DFT results

PBE0@PBE run on KBBF (KBe2BO3F2) (#155), -2.25% biaxial strain in the (0001) plane finished: calculated smallest direct gap = 8.422 eV [lab value: unstrained KBe2BO3F2 (R32): optical gap = 8.45 eV (UV absorption edge)]